First-principles data

Formula	Space group	Case	Theory	Remark	Result	experiment
Be<sub>2</sub>H<sub>4</sub>BNO<sub>3</sub>F<sub>2</sub>	No. 146	germanium dopant on a boron site, on 1 of 4 sublattice sites	r2SCAN+rVV10	-	calculated widest gap near the Fermi level 3.151 eV; calculated gap between filled and empty levels 1.745 eV	undoped Be2H4BNO3F2 (R32): optical gap = 8.12 eV (UV absorption edge)
Mg<sub>6</sub>Ti<sub>11</sub>BiO<sub>30</sub>	No. 1	-	hybrid DFT (HSE06)	-	calculated widest gap near the Fermi level 1.625 eV; calculated gap between filled and empty levels 1.131 eV; largest spin moment on one atom 0.163 μB	-
Nb4Rh5As5	C2	-	GW (G0W0 from r2SCAN)	-	calculated widest gap near the Fermi level 1.070 eV; calculated gap between filled and empty levels 1.070 eV	-
BaAl<sub>2</sub>Se<sub>2</sub>Te<sub>2</sub>	No. 66	phosphorus dopant on a selenium site, on 1 of 8 sublattice sites	hybrid DFT (HSE06)	-	calculated widest gap near the Fermi level 1.370 eV; calculated gap between filled and empty levels 0.918 eV; net spin moment of the cell 1 μB; largest spin moment on one atom 0.318 μB	-
TlSn<sub>2</sub>Br<sub>5</sub>	No. 69	cadmium dopant on a thallium site, on 1 of 4 sublattice sites	B1WC	doubtful	calculated widest gap near the Fermi level 1.319 eV	-
HfTaS2Se2	-	Ti substituting for Hf in a sheet, 1 in 6	HISS	doubtful: the cell isn't fully relaxed	calculated widest gap near the Fermi level 0.763 eV; calculated gap between filled and empty levels 0.763 eV	-
CdZn<sub>5</sub>O<sub>6</sub>	No. 8	-	B3PW91	-	calculated widest gap near the Fermi level 2.252 eV; calculated gap between filled and empty levels 2.252 eV	-
Na<sub>3</sub>AlAs<sub>2</sub>	No. 72	-	HISS	-	calculated widest gap near the Fermi level 1.929 eV; calculated gap between filled and empty levels 1.929 eV	-
ordered PbSe<sub>0.4</sub>Te<sub>0.6</sub>	No. 71	-	hybrid DFT (HSE06)	-	calculated widest gap near the Fermi level 0.911 eV; calculated gap between filled and empty levels 0.911 eV	-
In2MnTeO8	Cmmm	Mg substituting for In, 1 in 4	HISS	-	calculated widest gap near the Fermi level 1.168 eV; calculated gap between filled and empty levels 0.487 eV; net spin moment of the cell 5 μB; largest spin moment on one atom 2.776 μB	-
CaMgGe	No. 129	arsenic dopant on a germanium site, on 1 of 8 sublattice sites	hybrid DFT (HSE06)	-	calculated widest gap near the Fermi level 0.632 eV; calculated gap between filled and empty levels 0.000 eV	-
ordered Cs<sub>1.5</sub>Na<sub>1.5</sub>As	No. 166	-	hybrid DFT (HSE06)	-	calculated widest gap near the Fermi level 0.770 eV; calculated gap between filled and empty levels 0.770 eV	-
RbGeSbBr<sub>6</sub>	No. 149	neutral fluorine in an interstitial position, periodic cell with 27 atoms	DD-RSH-CAM	-	calculated widest gap near the Fermi level 2.403 eV; largest spin moment on one atom 0.070 μB	-
MgZn6O7	I-4m2	-	hybrid DFT (HSE06)	-	calculated widest gap near the Fermi level 2.667 eV; calculated gap between filled and empty levels 2.667 eV	-
Ba<sub>3</sub>In<sub>2</sub>P<sub>4</sub>	No. 15	cadmium dopant on an indium site, on 1 of 8 sublattice sites	hybrid DFT (HSE06)	-	calculated widest gap near the Fermi level 1.742 eV; calculated gap between filled and empty levels 0.000 eV	-
ordered LiCl<sub>0.75</sub>Br<sub>0.25</sub>	No. 221	neutral chlorine-on-bromine antisite, periodic cell with 32 atoms	DFT-PBEsol	-	calculated widest gap near the Fermi level 5.844 eV; calculated gap between filled and empty levels 5.844 eV	-
ordered In<sub>0.75</sub>Ga<sub>0.25</sub>P	No. 25	neutral phosphorus self-interstitial, periodic cell with 32 atoms	hybrid DFT (HSE06)	doubtful: a missing or small moment may come from starting with too little spin, or none	calculated widest gap near the Fermi level 0.620 eV; calculated gap between filled and empty levels 0.000 eV	In0.75Ga0.25P (P63mc): band gap = 1.6 eV (nanostructure, 10 K, photoluminescence assigned to band-to-band emission)
BiVO<sub>4</sub>	No. 52	molybdenum dopant on a vanadium site, on 1 of 8 sublattice sites	DD-r2SCANH	-	calculated widest gap near the Fermi level 2.052 eV; calculated gap between filled and empty levels 0.970 eV; net spin moment of the cell 1 μB; largest spin moment on one atom 0.433 μB	-
Sr2H3NO6	P-62m	-	r2SCAN+D3(BJ)-ATM	-	calculated widest gap near the Fermi level 3.345 eV; calculated gap between filled and empty levels 3.345 eV	-
In<sub>3</sub>Ga<sub>4</sub>As<sub>7</sub>	No. 146	neutral missing arsenic atom (site 2 of 3), periodic cell with 28 atoms	SG4	-	calculated widest gap near the Fermi level 0.576 eV; calculated gap between filled and empty levels 0.000 eV	-
YScIn2N4	P21/m	neutral Y interstitial, 32-atom cell	hybrid DFT (HSE06)	-	calculated widest gap near the Fermi level 1.228 eV; calculated gap between filled and empty levels 0.000 eV	-
Ta<sub>2</sub>Te<sub>2</sub>Se	-	neutral missing tellurium atom (site 1 of 2) in a sheet, periodic cell with 30 atoms	hybrid DFT (HSE06)	-	calculated widest gap near the Fermi level 0.228 eV; calculated gap between filled and empty levels 0.228 eV	-
Tl<sub>2</sub>CdGeSe<sub>4</sub>	No. 121	neutral missing thallium atom, periodic cell with 32 atoms	DFT (r2SCAN)	-	calculated widest gap near the Fermi level 1.580 eV; calculated gap between filled and empty levels 0.000 eV	undoped Tl2CdGeSe4 (I-42m): band gap = 1.52 eV (polycrystal, 300 K, optical absorption)
Ag<sub>9</sub>BS<sub>6</sub>	No. 1	neutral missing silver atom (site 9 of 9), periodic cell with 32 atoms	hybrid DFT (HSE06)	-	calculated widest gap near the Fermi level 1.256 eV; calculated gap between filled and empty levels 0.000 eV	-